Calculated properties

Task: estimate the rSCAN result for B1 Pt3 Zr1 [Pm3̄m].
Answer: volume per atom 15.4 Å3/atom

Task: estimate the PET-MAD-S 1.6 (machine-learned potential) result for IrPTe [P213].
Answer: volume per atom 18.6 Å3/atom

Task: estimate the HSE result for Cl2 Hg1 Mn1 [C2/m] ((010) biaxial strain, ε = +1.6%) (remark: doubtful: it relaxed to a cell whose proportions differ from the given one's by over 8%).
Answer: volume per atom 32.4 Å3/atom

Task: estimate the PBEsol+D3(BJ)-ATM+SOC result for InAlP2 [P-4m2].
Answer: volume per atom 22.3 Å3/atom

Task: estimate the r2SCAN+rVV10 result for Se4 Te2 Ti1 W2 [P3m1].
Answer: volume per atom 23.2 Å3/atom

Task: estimate the HSE result for InSb-IV [Cmcm] ([001] axis strained uniaxially by +2.4%).
Answer: volume per atom 28.4 Å3/atom
In the lab, unstrained InSb (F-43m) shows a volume of 33.98 Å³/atom (diffraction).

Task: estimate the r2SCAN+rVV10 result for ScInAlN3 [P3m1].
Answer: volume per atom 10.8 Å3/atom

Task: estimate the PET-OMAD-S (machine-learned potential) result for ordered MoGe₀.₅Si₁.₅ [P4/mmm].
Answer: volume per atom 13.7 Å3/atom

Q: What does GGA-PBEsol give for ordered Mg₀.₄Zn₀.₆O [I4̄m2] ((001) biaxial strain, ε = -3%)?
A: The volume per atom is 11.7 Å3/atom.

Task: estimate the WC result for chalcopyrite MgSiN₂ [I4̄2d] (at a pressure of 5 GPa).
Answer: volume per atom 10.4 Å3/atom

Q: What does HSE12s give for Ba1 Ir1 O6 Si1 [P312]?
A: The volume per atom is 13.5 Å3/atom.

Q: What does LDA give for YPSe4 [P-1] (at 0.5 GPa)?
A: The volume per atom is 24.6 Å3/atom.

Task: estimate the SevenNet-0 (machine-learned potential) result for Cr1 Ru1 Ta2 [P4/mmm].
Answer: volume per atom 15.5 Å3/atom

Q: What does GGA-PBEsol give for Ba4RhAsBr2 [P2/m]?
A: The volume per atom is 35.3 Å3/atom.

Task: estimate the r²SCAN result for ordered SrSi₀.₅Ge₀.₅O₃ [P2₁].
Answer: volume per atom 14.6 Å3/atom

Q: What does HSE give for Ga1 Ir2 La1 Ti1 [I4̄m2]?
A: The volume per atom is 19.2 Å3/atom.

Q: What does HSE give for WC-type ZrTe?
A: The volume per atom is 23.7 Å3/atom.
When it is measured, the volume is 23.68 Å³/atom (diffraction).

Q: What does PET-OMAD-S+D3(BJ) (machine-learned potential) give for CaPS3 [R-3]?
A: The volume per atom is 21.4 Å3/atom.

Q: What does HSE give for F6 Na1 Ru1 [P312]?
A: The volume per atom is 15.1 Å3/atom.

Q: What does r2SCAN+SOC give for ordered Lu₂Pt₂Al₀.₅Ga₀.₅ [C2/m]?
A: The volume per atom is 19.6 Å3/atom.

Q: What does r²SCAN give for Co1 Ge2 Ni1 Si2 [R3m]?
A: The volume per atom is 13.8 Å3/atom.

Task: estimate the HSE result for As1 Bi1 Fr4 Sb4 [Fmm2].
Answer: volume per atom 51.8 Å3/atom

Q: What does GGA-PBEsol give for Ca1 Ge2 Ir2 [I4/mmm]?
A: The volume per atom is 17.7 Å3/atom.

Q: What does optPBE-vdW give for ordered BCl₁.₅I₁.₅ [P6̄]?
A: The volume per atom is 36.2 Å3/atom.